Q: What does r2SCAN give for LiRhSi2O6 [R3]?
A: The V/N is 8.4 Å³/atom.

Task: estimate the PBEsol result for SrMnO3 [R-3c] (spins alternating (0001) planes).
Answer: V/N 10.7 Å³/atom
Experimentally, SrMnO3 (P63/mmc) has a volume of 11.64 Å³/atom (diffraction).

Task: estimate the MACE-MPA-0 (machine-learned potential) result for NbTi3C3 [Cmcm, no. 63].
Answer: V/N 11.7 Å³/atom

Q: What does LAK give for CoSc2Mg2 [I4/mmm, no. 139] (remark: doubtful: it relaxed to a cell whose proportions differ from the given one's by over 8%)?
A: The V/N is 20.8 Å³/atom.

Q: What does PBEsol give for Cs2Rb2AgAuP2 [C2]?
A: The V/N is 31.8 Å³/atom.

Task: estimate the r2SCAN+rVV10 result for C9H6FeO8 [P-1, no. 2] (at 0.5 GPa).
Answer: V/N 10.8 Å³/atom
When C9H6FeO8 (P-1) at ambient pressure is measured, the volume is 11.81 Å³/atom (100 K, diffraction).

Task: estimate the SevenNet-l3i5 (machine-learned potential) result for Ga4Co3Pt [R3, no. 146].
Answer: V/N 13.2 Å³/atom

Task: estimate the PBEsol result for Ca4Se3 [R-3m, no. 166].
Answer: V/N 28.0 Å³/atom